DFT results

Li3TeI (P21/m) / r2SCAN+rVV10 / calculated least direct gap with spin-orbit coupling 3.01 eV
Ba4BiAsI2 (P2/m) / r2SCAN+rVV10 / calculated least direct gap with spin-orbit coupling 0.69 eV
NaSnBrCl2 (P2_1/m) / r2SCAN+rVV10 / calculated least direct gap with spin-orbit coupling 2.92 eV
CsPbCl5 (Immm) / r2SCAN+rVV10 / calculated least direct gap with spin-orbit coupling 1.55 eV
Y2Ag2Te3Se (Cm) / r2SCAN+rVV10 / calculated least direct gap with spin-orbit coupling 0.88 eV
Sr2AlSbS5 (Cmc21) / r²SCAN / calculated least direct gap with spin-orbit coupling 2.05 eV
ZrW2O8 (C2/m) / r2SCAN+rVV10 / calculated least direct gap with spin-orbit coupling 3.83 eV; vs expt.: ZrW2O8 (P213): optical gap = 4.0 eV (at an unstated temperature)
AuSbO4 (Cc) / r²SCAN / calculated least direct gap with spin-orbit coupling 1.04 eV
CsTlIn2Br8 (I-4) / r2SCAN+rVV10 / calculated least direct gap with spin-orbit coupling 3.33 eV
Ca2AgTaO6 (P2_1/m) / r²SCAN / calculated least direct gap with spin-orbit coupling 1.03 eV
layered perovskite RbLaTa2O7 / r²SCAN / calculated least direct gap with spin-orbit coupling 2.95 eV
YAu3F12 (R-3c) / r²SCAN / calculated least direct gap with spin-orbit coupling 2.50 eV
cubic K3Sb / r2SCAN+rVV10 / calculated least direct gap with spin-orbit coupling 1.27 eV; vs expt.: band gap = 1.4 eV (cubic, p-type photocathode)
Ca4BiAsI2 (P2/m) / r2SCAN+rVV10 / calculated least direct gap with spin-orbit coupling 0.90 eV
K2AgPbCl5 (Cmc21) / r2SCAN+rVV10 / calculated least direct gap with spin-orbit coupling 2.61 eV
BaAg2GeTeSe3 (P1) / r2SCAN+rVV10 / calculated least direct gap with spin-orbit coupling 0.19 eV
Ba3Bi2S7 (C2/m) / r2SCAN+rVV10 / calculated least direct gap with spin-orbit coupling 1.85 eV
Lu2GaSbO7 (Imma) / r²SCAN / calculated least direct gap with spin-orbit coupling 3.31 eV
Hg3SbBr3 (Pm) / r2SCAN+rVV10 / calculated least direct gap with spin-orbit coupling 0.70 eV
KNbTeO6 (Ima2) / r²SCAN / calculated least direct gap with spin-orbit coupling 3.37 eV
Li4SrBi2 (R-3m) / r²SCAN / calculated least direct gap with spin-orbit coupling 0.73 eV
TlCaHgBr5 (C2/c) / r2SCAN+rVV10 / calculated least direct gap with spin-orbit coupling 2.83 eV
Bi2InO4F (C2/m) / r²SCAN / calculated least direct gap with spin-orbit coupling 2.56 eV
CsKPtBi2 (Pmma) / r2SCAN+rVV10 / calculated least direct gap with spin-orbit coupling 0.34 eV